First-principles data

When beta-W is calculated with GFN1-xTB (tight binding), the volume is 17.7 Å³/atom. When it is measured, the volume is 16.42 Å³/atom (diffraction).

When CdTiPt6 (P4/mmm, no. 123) is calculated with PET-OMat-S (machine-learned potential), the volume is 15.9 Å³/atom.

When Ti2TaAl3 (Cmmm) is calculated with PET-MAD-S 1.6 (machine-learned potential), the volume is 16.2 Å³/atom.

When CmPd3 (Pm-3m, no. 221) is calculated with PBEsol, the volume is 17.1 Å³/atom.

We ran PBEsol on In2GaAl2N5 (I-4m2, no. 119) and found that its calculated energy gap is 0.97 eV.

When WTi3Se8 (P-6m2, no. 187) is calculated with vdW-DF2, the calculated energy gap is 0.00 eV.

When Sc2FeIr (P4/mmm, no. 123) is calculated with LDA, the mean density of states in a window of roughly ±0.2 eV centred on E_F is 0.954 states/eV per atom, the average Fermi velocity is 3.052 10⁵ m/s, the spin polarisation in the vicinity of the Fermi level is -64.10 % and the maximum site-projected spin moment is 0.708 Bohr magnetons.

We ran LDA on C30H16N9 (P-1, no. 2) and found that its calculated energy gap is 0.00 eV.

When NaBiS2 (P4/mmm, no. 123) is calculated with PET-MAD-S 1.6+D3(BJ) (machine-learned potential), the volume is 22.4 Å³/atom.

When TiSHBr (R3m, no. 160) is calculated with r2SCAN+D3(BJ), the CBM effective mass is 1.47 m0.

When Bi3S4 (R-3m, no. 166) ((0001) biaxial strain, ε = +1.6%) is calculated with vdW-DF-cx, the calculated energy gap is 0.00 eV.

When GaSCl (Amm2) is calculated with LDA, the CBM effective mass is 0.35 m0.